{"formula": "triclinic CaMg15Ge16AsN31", "sg": "P1", "xc": "DFT-HSE06", "theoretical band gap [eV]": 3.16}
{"formula": "rhombohedral RbY2ThSb2Te2", "sg": "R-3m", "xc": "r2SCAN+rVV10", "theoretical band gap [eV]": 0.00}
{"formula": "tetragonal Sc(SH)S", "sg": "I41md", "xc": "HSEsol", "theoretical band gap [eV]": 2.85}
{"formula": "monoclinic Li2Mg3BeIn2Te8", "sg": "C2", "xc": "DFT-HSE06", "theoretical band gap [eV]": 2.62}
{"formula": "orthorhombic SrNb2O4", "sg": "Pmmn", "xc": "DFT-HSE06", "theoretical band gap [eV]": 1.86}
{"formula": "monoclinic PbTa7O19", "sg": "C2", "xc": "DFT-HSE06", "theoretical band gap [eV]": 2.00}
{"formula": "orthorhombic CoNi9", "sg": "Cmc21", "xc": "DFT-r2SCAN", "theoretical band gap [eV]": 0.00}
{"formula": "tetragonal AgZn2AlTe4", "sg": "I-42m", "xc": "HSEsol", "theoretical band gap [eV]": 2.03}
{"formula": "Ca6La6AuGa17O6S36", "sg": "P1", "xc": "DFT-HSE06", "theoretical band gap [eV]": 1.26}
{"formula": "delta′-NbN", "sg": "P63/mmc", "case": "no spin", "xc": "DFT-r2SCAN", "theoretical band gap [eV]": 0.00, "experiment": "NbN (phase not stated): band gap 0 eV (a metal, no gap)"}
{"formula": "rhombohedral In6MoO12", "sg": "R-3", "xc": "DFT-r2SCAN", "theoretical band gap [eV]": 2.71}
{"formula": "Rb3Al2AsSe3", "sg": "Pnma", "xc": "DFT-HSE06", "theoretical band gap [eV]": 2.57}
{"formula": "low-temperature orthorhombic La2NiO4", "xc": "r2SCAN+U", "theoretical band gap [eV]": 2.48, "experiment": "optical gap 4.0 eV (for charge-transfer excitations, at an unstated temperature)"}
{"formula": "hexagonal V12Al3C8", "sg": "P63/mcm", "xc": "DFT-HSE06", "theoretical band gap [eV]": 0.00}
{"formula": "rhombohedral LaAg3Se3", "sg": "R-3", "xc": "DFT-HSE06", "theoretical band gap [eV]": 1.83}
{"formula": "rutile VO2", "sg": "P42/mnm", "xc": "DFT-PBEsol", "theoretical band gap [eV]": 0.00, "experiment": "VO2 (monoclinic): band gap 0.7 eV (semiconducting phase below 67 C)"}
{"formula": "monoclinic Sr24AgSi7O8", "sg": "Pm", "xc": "DFT-HSE06", "theoretical band gap [eV]": 0.60}
{"formula": "orthorhombic Ti3VGa4", "sg": "Pmma", "xc": "DFT-r2SCAN", "theoretical band gap [eV]": 0.00}
{"formula": "orthorhombic Cu2S", "sg": "Cmcm", "xc": "DFT-HSE06", "theoretical band gap [eV]": 0.59, "experiment": "Cu2S (phase not stated): band gap 1.2 eV"}
{"formula": "rhombohedral Li4Zn3S5", "sg": "R3m", "xc": "DFT-r2SCAN", "theoretical band gap [eV]": 2.77}
{"formula": "Sr10Ca2Al14O32Te", "sg": "I-4", "xc": "DFT-r2SCAN", "theoretical band gap [eV]": 1.85}
{"formula": "orthorhombic SrSiO3", "sg": "Cmcm", "xc": "DFT-HSE06", "theoretical band gap [eV]": 6.44}
{"formula": "trigonal Cs4Zr15C12S6", "sg": "P-3", "xc": "r2SCAN+rVV10", "theoretical band gap [eV]": 0.00}
{"formula": "rhombohedral Na12Li3CuMg4Mo12O48", "sg": "R-3", "xc": "DFT-HSE06", "theoretical band gap [eV]": 2.69}
{"formula": "CaPb2WO6", "sg": "P21/c", "xc": "DFT-HSE06", "theoretical band gap [eV]": 3.07}
{"formula": "orthorhombic LiAlO2", "sg": "Pmmn", "xc": "DFT-r2SCAN", "theoretical band gap [eV]": 7.10}
{"formula": "tetragonal LiBeGa4As5", "sg": "I-4", "xc": "HSEsol", "theoretical band gap [eV]": 1.63}
{"formula": "rhombohedral Al3O3N", "sg": "R-3m", "xc": "DFT-HSE06", "theoretical band gap [eV]": 5.86}
{"formula": "orthorhombic Rh5AgIn6", "sg": "Pmmm", "xc": "r2SCAN+rVV10", "theoretical band gap [eV]": 0.00}
{"formula": "triclinic Zr2VW2ReO16", "sg": "P-1", "xc": "DFT-HSE06", "theoretical band gap [eV]": 3.71}
{"formula": "monoclinic Gd8Si4O19", "sg": "P21", "xc": "DFT-HSE06", "theoretical band gap [eV]": 4.20}
{"formula": "trigonal Mg3Pt8Te11", "sg": "P-3", "xc": "DFT-r2SCAN", "theoretical band gap [eV]": 0.00}